Calculated properties

Within MACE-MPA-0 (machine-learned potential), tetragonal Sc4TiCd5 [P4/mmm, No. 123] (remark: without LO-TO splitting) is found to have an ω_max(Γ) of 173 1/cm.

Within PBEsol, tetragonal LaPd6Pb [P4/mmm, No. 123] (remark: without LO-TO splitting) is found to have an ω_max(Γ) of 170 1/cm.

triclinic C5H9NO3S [P1, No. 1] (pressurized to 1.5 GPa) was studied in PET-OMat-S+D3(BJ) (machine-learned potential) (remark: without LO-TO splitting), where its ω_max(Γ) equals 3347 1/cm. Experimentally, C5H9NO3S (P1) at ambient pressure has a highest zone-centre phonon of 3390 cm⁻¹ (FTIR).

tetragonal AgAlPbSe4 [I-4, No. 82] was studied in PET-OMAD-S (machine-learned potential) (remark: without LO-TO splitting), where its ω_max(Γ) equals 355 1/cm.

Within r2SCAN, tetragonal USeAs [P4/nmm, No. 129] (remark: doubtful; without LO-TO splitting) is found to have an ω_max(Γ) of 186 1/cm.

orthorhombic Cr5Co3 [Cmmm, No. 65] was studied in PBEsol (remark: without LO-TO splitting), where its ω_max(Γ) equals 338 1/cm.

Ti4AlSiC2 [P-6m2] was studied in PET-OMat-S (machine-learned potential) (remark: without LO-TO splitting), where its ω_max(Γ) equals 636 1/cm.

trigonal WZrSTe3 [P3m1, No. 156] was studied in rVV10 (remark: without LO-TO splitting), where its ω_max(Γ) equals 260 1/cm.

Within MACE-MPA-0 (machine-learned potential), Mn3Co13 [Cmm2] (remark: without LO-TO splitting) is found to have an ω_max(Γ) of 222 1/cm.

orthorhombic Hf2AlSi2 [Immm, No. 71] was studied in PET-OMat-S (machine-learned potential) (remark: without LO-TO splitting), where its ω_max(Γ) equals 460 1/cm.

orthorhombic NbWPtCu [Pmm2, No. 25] was studied in PET-OMat-S (machine-learned potential) (remark: without LO-TO splitting), where its ω_max(Γ) equals 233 1/cm.

Ti7Ni [Im-3m] was studied in PBEsol (remark: without LO-TO splitting), where its ω_max(Γ) equals 226 1/cm.